Crystal  Space group  Case  Method  Remark  Theoretical band gap Eg [eV]  expt.
β-indium monoselenide  -  at 1 GPa  TASK  -  1.6  InSe (P63/mmc): band gap = 1.34 eV (as the energy of the lowest free exciton, at 17 K, by optical absorption, on a single crystal)
RhBiS  No. 198  at 3 GPa  PBEsol+DMFT  -  0.6  -
CdGa2S2Se2  No. 1  -  HSE06  -  2.7  CdGa2S2Se2 (phase not stated): band gap = 2.67 eV (300 K, direct, absorption)
davemaoite (calcium metasilicate)  No. 221  (001)-plane biaxial strain: -2.25%, cell clamped out of plane  HSE06  -  6.5  -
Sr4In2P  No. 141  -  r2SCAN  -  0.0  -
KTlBiH  No. 156  -  r2SCAN50  doubtful  1.8  -
Ga4BPAs4  No. 44  biaxially strained by +2% in the (100) plane  BLYP  -  0.0  -
Al3B5N8  No. 187  -  HSE06  -  3.6  -